YGaSn in P$\bar{6}$2m, hexagonal by DFT-r2SCAN -> density of states within about 0.2 eV of the Fermi level 0.372 states/eV per atom
ScGe2SbSe5, sheet, +3% biaxial strain in its plane by DFT-PBEsol -> mean distance to the nearest neighbour 2.760 Å, height between the outermost atoms 12.60 Å, shortest distance from Se to its first shell of neighbours 2.628 Å, longest distance from Se to its first shell of neighbours 2.994 Å
SnGeTe4, sheet by DFT-PBE -> work function 5.05 eV
Ge3Si2C in Cm, +3% shear strain between [001] and [010] by DFT-r2SCAN (remark: doubtful: the cells may differ in a second way, such as a distortion that only some of them made, so their differences needn't come from the stated change) -> density of states within about 0.4 eV of the Fermi level 0.081 states/eV per atom
Cd3ZnTe2Se2 in Cmm2 by DFT (LDA) -> calculated band gap 0.21 eV
InGa3S4 in P3m1 by PBE+D3(BJ) -> hole mass (harmonic mean over directions) 0.353 m_e, shear modulus (Hill average) 20.23 GPa, Young's modulus (Hill average) 50.53 GPa, elastic constant C11 99.46 GPa, elastic constant C12 29.25 GPa
W2MoTe2SSe3, sheet by SCAN (remark: doubtful) -> electron affinity 3.67 eV
TiO2-II in Pbcn, +1% uniaxial strain along [010] by PET-MAD-S 1.6 (machine-learned potential) -> volume 10.3 Å³/atom; vs lab value: unstrained TiO2 (P42/mnm): volume 10.40 Å³/atom (diffraction)